{"compound": "CdS", "space_group": "P63mc", "system": "+1% biaxial strain in the (10-10) plane", "method": "LDA", "volume per atom [Å3/atom]": 24.6, "measured": "unstrained CdS (F-43m): volume = 24.81 Å³/atom (diffraction)"}
{"compound": "rhombohedral AlCuSSe", "space_group": "R3m", "method": "r2SCAN", "lowest zone-center optical phonon frequency (negative if imaginary) [cm⁻¹]": 63.03}